Simulation summary

tetragonal MgAlCH (P4/mmm, tetragonal), -1.5% strain applied along the [110] axis
functional: GGA-PBEsol
remark: without LO-TO splitting
highest zone-center phonon: 961 cm-1

trigonal ordered Hf1.5Zr1.5C2 (P3m1, trigonal)
functional: MACE-MPA-0 (machine-learned potential)
remark: without LO-TO splitting
highest zone-center phonon: 581 cm-1

tetragonal ordered Hf0.5Ti0.5O2 (I41/amd, tetragonal), with the lattice vectors of HfSiO4
functional: GGA-PBE
remark: without LO-TO splitting
highest zone-center phonon: 1036 cm-1

rhombohedral BiKTe2 (R-3m, rhombohedral), +0.8% isotropic strain within the (0001) plane
functional: GGA-PBE
remark: without LO-TO splitting
highest zone-center phonon: 121 cm-1

trigonal SnGeSSe (P3m1, trigonal)
functional: SevenNet-l3i5 (machine-learned potential)
remark: without LO-TO splitting
highest zone-center phonon: 250 cm-1

orthorhombic ordered GaP0.75As0.25 (Amm2, orthorhombic), +2.25% strain applied along the [100] axis
functional: r²SCAN
remark: without LO-TO splitting
highest zone-center phonon: 361 cm-1

cubic Cd4Cu4AsP3 (P-43m, cubic)
functional: MACE-MPA-0 (machine-learned potential)
remark: without LO-TO splitting
highest zone-center phonon: 255 cm-1

tetragonal PbNi6Sb (P4/mmm, tetragonal)
functional: MACE-MPA-0 (machine-learned potential)
remark: without LO-TO splitting
highest zone-center phonon: 215 cm-1

Sc2GaAl3N6 (P3m1)
functional: PET-OMAD-S+D3(BJ) (machine-learned potential)
remark: without LO-TO splitting
highest zone-center phonon: 769 cm-1

trigonal ZnSn2S2Se (P3m1, trigonal)
functional: GGA-PBE
remark: without LO-TO splitting
highest zone-center phonon: 327 cm-1

wurtzite gallium monophosphide (P63mc, hexagonal), uniaxial [0001] strain of -2.4%, laterally clamped
functional: GGA-PBEsol
remark: without LO-TO splitting
highest zone-center phonon: 386 cm-1
experiment: unstrained GaP (zincblende, F-43m): highest zone-centre phonon = 365 cm⁻¹ (quoted experimental phonon frequency)

alpha-titanium, (0001) biaxial strain, ε∥ = -2.4%, ε⊥ = 0
functional: r²SCAN
remark: without LO-TO splitting
highest zone-center phonon: 198 cm-1

tetragonal CuNaBr2 (P4/mmm, tetragonal)
functional: PET-MAD-S 1.6 (machine-learned potential)
remark: without LO-TO splitting
highest zone-center phonon: 220 cm-1

trigonal magnesium silicon nitride (P3m1, trigonal)
functional: PET-OMat-S (machine-learned potential)
remark: without LO-TO splitting
highest zone-center phonon: 1014 cm-1
experiment: MgSiN2 (wurtzite-derived orthorhombic, Pna21): highest zone-centre phonon = 1026 cm⁻¹ (powder, Raman)

Ba2HgZnO4 (P4/mmm), -2% biaxial strain in the (001) plane
functional: MACE-MPA-0 (machine-learned potential)
remark: without LO-TO splitting
highest zone-center phonon: 589 cm-1

trigonal Zn5PbSe6 (P3m1, trigonal)
functional: MACE-MPA-0 (machine-learned potential)
remark: without LO-TO splitting
highest zone-center phonon: 217 cm-1